First-principles data

| Formula | Space group | System | experiment | Functional | Remark | Result |
|---|---|---|---|---|---|---|
| WPCl | - | 2D form, +4% in-plane biaxial strain | - | DFT (PBEsol) | doubtful | electron affinity 5.5 eV |
| ScGe₂SbTe₅ | No. 156 | +1% (0001) biaxial strain | - | revTPSS | - | theoretical smallest direct gap 0.445 eV |
| FeLiRb₂F₆ | No. 164 | - | - | PBE+U | - | largest spin moment on one atom 4.263 μB |
| Hg5Se2Te3 | R3m | - | - | Stillinger-Weber (force field) | - | shear modulus (Hill average) 15.73 GPa; Young's modulus (Hill average) 42.32 GPa; elastic constant C11 68.72 GPa; elastic constant C12 35.48 GPa; elastic constant C13 32.76 GPa; elastic constant C33 71.12 GPa |
| MgPb3 | Pm-3m | - | - | DFT (PBE) | - | bulk modulus 39 GPa |
| tin nitride | No. 220 | - | - | PBE+rVV10L | doubtful: the gap is so narrow that the bands may be inverted | hole mass (harmonic mean over directions) 1.140 m_e |
| Co₆NbW | No. 123 | +2.4% (001) biaxial strain | - | DFT (PBEsol) | - | volume 12 Å³ per atom |
| AlScN₂ | No. 123 | +1.6% (110) biaxial strain | - | MACE-MPA-0 (machine-learned potential) | - | energy relative to the unstrained cell 6.320 meV/atom; mean in-plane stress, positive in tension 5.961 GPa |
| perovskite FeTiO₃ | No. 62 | - | - | DFT (PBEsol) | not the ground state | longest distance from O to its first shell of neighbours 2.058 Å |
| NaInTe2 | I4/mcm | - | - | PET-OMat-S+D3(BJ) (machine-learned potential) | - | formation energy -0.6 eV per atom |
| Ga₂TeSe | No. 160 | - | - | PET-OMAD-S+D3(BJ) (machine-learned potential) | without LO-TO splitting | highest zone-center phonon 294 cm⁻¹ |
| GaAl3As4 | P2/m | +1% biaxial strain in the (100) plane | - | GFN1-xTB (tight binding) | doubtful: it relaxed to a cell whose proportions differ from the given one's by over 8% | energy relative to the unstrained cell 1.513 meV/atom; mean in-plane stress, positive in tension 1.397 GPa |
| Na2PtO2 | Immm | +0.5% uniaxial strain along [001] | unstrained Na2PtO2 (Immm): volume = 13.71 Å³/atom (diffraction) | DFT (PBE) | - | volume 14 Å³ per atom |
| TiF | P42/mmc | at 10 GPa | - | r2SCAN meta-GGA | - | density of states within about 0.2 eV of the Fermi level 0.894 states/eV per atom; mean Fermi velocity 2.899 10⁵ m/s |
| TiZrSr₂O₆ | No. 87 | - | - | DFT (PBEsol) | - | volume 13 Å³ per atom |
| Cd₂CaBaSi₂ | No. 25 | - | - | PET-MAD-S 1.6 (machine-learned potential) | - | shear modulus (Hill average) 25.28 GPa; Young's modulus (Hill average) 63.81 GPa |
| CuZn3Sn2 | Pmm2 | +0.5% biaxial strain in the (100) plane | - | SevenNet-0 (machine-learned potential) | - | energy relative to the unstrained cell 0.122 meV/atom; mean in-plane stress, positive in tension 0.211 GPa |
| Ni₄FeYSe₈ | No. 216 | - | - | DFT (PBEsol) | - | density of states within about 0.4 eV of the Fermi level 0.696 states/eV per atom; largest spin moment on one atom 2.881 μB; spin polarisation near the Fermi level 26.45 % |
| NbTaN₂ | No. 187 | under 3 GPa | - | r2SCAN+rVV10 | - | theoretical band gap 0.0 eV |
| PtLa₂O₄ | No. 139 | - | - | DFT (PBE) | - | density of states within about 0.2 eV of the Fermi level 0.324 states/eV per atom |
| indium monoselenide | - | 2D form, uniaxial strain of +2% parallel to the shortest primitive vector | - | rSCAN | - | electron affinity 3.7 eV |
| ZnCdS₂ | No. 160 | -1% (101̄0) biaxial strain | - | PET-OMat-S (machine-learned potential) | - | energy relative to the unstrained cell 1.514 meV/atom; mean in-plane stress, positive in tension -1.039 GPa |
| 4H-silicon carbide | - | - | electron mass = 0.36 m_e (4H, 300 K) | GLLB-SC | - | electron effective mass 0.36 electron masses |
| TlCe₃ | No. 221 | +3% (001) biaxial strain | - | SevenNet-0 (machine-learned potential) | - | energy relative to the unstrained cell 6.420 meV/atom; mean in-plane stress, positive in tension 0.881 GPa |